- Ba3O24Ru8 [P2/m, #10]: r2SCAN meta-GGA formation enthalpy -1.4 eV/atom
- Cs3TlW2S8 [Pc]: r2SCAN+rVV10 modulus of elasticity in shear 9 GPa, Young's modulus (Y) 22 GPa
- AcSi2 [P6/mmm, #191], (10-11) facet: r2SCAN+rVV10 electron work function 3.6 eV
- GeSiTa [P4/nmm, #129], (001) facet, slab: large: r2SCAN meta-GGA H adsorption energy (r2SCAN) -0.46 eV, Cl adsorption energy (r2SCAN) -1.10 eV, E_ads(H) − E_ads(Cl) (r2SCAN) 0.65 eV
- Be8C3MgN2 [P-3m1, #164]: r2SCAN meta-GGA bulk modulus 200 GPa
- C3LuTa2 [Immm, #71], (001) facet: the study of adsorption in HSE06 (starting from r2SCAN's structures) HSE06 adsorption energy of H -0.30 eV
- Ni4PPt2 [P4/mmm, #123]: r2SCAN meta-GGA cell volume per atom 12 Å³/atom
- Cu2FeMn4V5 [Pmma, #51]: r2SCAN meta-GGA modulus of elasticity in shear 75 GPa, Young's modulus (Y) 183 GPa
- MoReSi3 [I4mm, #107]: r2SCAN meta-GGA calculated bandgap 0.0 eV
- Al5C3N [P63/mmc]: r2SCAN+rVV10 formation enthalpy -0.5 eV/atom
- BiMgO6Sb [P-421m, #113]: G0W0 from r2SCAN calculated G0W0 band gap 2.03 eV
- Nd2Pt2Th [R-3, #148]: r2SCAN meta-GGA modulus of elasticity in shear 14 GPa, Young's modulus (Y) 40 GPa
- Al2MgTe4 [R-3m, #166]: optB88-vdW magnetic moment per atom 0.0 μB/atom
- KSc8Ta4C8Cl8 [R-3m]: r2SCAN meta-GGA D_calc 4.92 g/cm3, decomposition energy (negative if stable) -36 meV per atom, E_coh 6.25 eV/atom, DOS at EF 0.16 per eV per atom
- CaNiO3 [Pnma, #62], (100) facet, spin-restricted: r2SCAN meta-GGA E_surf 1.2 J/m²
- FeGeO16Ti6 [Pmmn, #59]: r2SCAN+U modulus of elasticity in shear 112 GPa, Young's modulus (Y) 287 GPa
- B2TaV [Pbcm, #57]: r2SCAN meta-GGA modulus of elasticity in shear 235 GPa, Young's modulus (Y) 555 GPa
- GdCu8Cd3GaGe3Te4Se12 [Cm]: r2SCANh calculated bandgap 0.9 eV
- K2NaLiMo6Se8 [P-1]: r2SCAN meta-GGA D_calc 5.41 g/cm3, E_coh 4.12 eV/atom
- Ba2O5Tc [Pnma, #62]: r2SCAN meta-GGA cell volume per atom 15 Å³/atom
- Hg3S2F2 [I213]: r2SCAN meta-GGA (remark: with most of the surface rearranged) Wulff-averaged surface energy 0.35 J/m², area fraction of the dominant facet family in the Wulff shape 85 %, Wulff shape flatness 1, elongation of the equilibrium crystal habit 1, ECS sphericity 0.93, E_form (5 nm NP) -0.848 eV/atom
- KN4Te8Zr8 [R-3m, #166]: r2SCAN meta-GGA magnetic moment per atom 0.0 μB/atom
- Co2GeTeTi2 [P-4m2, #115], (112) facet, spin-restricted: r2SCAN meta-GGA E_surf 1.9 J/m²
- trigonal Se [P3121, #152]: r2SCAN+rVV10 cell volume per atom 27 Å³/atom; vs expt.: volume 27.10 Å³/atom (diffraction)
- FeNiTi2 [Fm-3m, #225]: r2SCAN meta-GGA magnetic moment per atom 0.3 μB/atom
- TlAgCd2S4 [P2221], neutral Ag vacancy, Ag-rich: r2SCAN+rVV10 energy of formation 1.1 eV
- Hf3Li2Mg2N6 [C2/m, #12]: r2SCAN meta-GGA D_calc 7.61 g/cm3, decomposition energy (negative if stable) 123 meV per atom, E_coh 5.62 eV/atom
- Hg2In3Li3S15Zn7 [Cm, #8]: HSE06 hybrid DFT calculated minimum direct band gap 2.60 eV, calculated electronic band gap Eg with SOC included 2.59 eV
- CrSiTb [Pnma, #62], (201) facet: r2SCAN meta-GGA E_surf 1.6 J/m²
- AlC3Zr4 [P63/mmc, #194]: r2SCAN meta-GGA surface formation energy of the most favourable termination of the easiest face at the C-rich extreme 1.99 J/m², work function of the most stable termination of the lowest-energy surface in the C-rich limit 4.54 eV
- B4In2N4O6TiW [P312, #149], (10-14) facet: r2SCAN meta-GGA (remark: may be polar) E_surf 1.0 J/m²
- AgSmTe2 [Pnma, #62]: r2SCAN+rVV10 formation enthalpy -1.1 eV/atom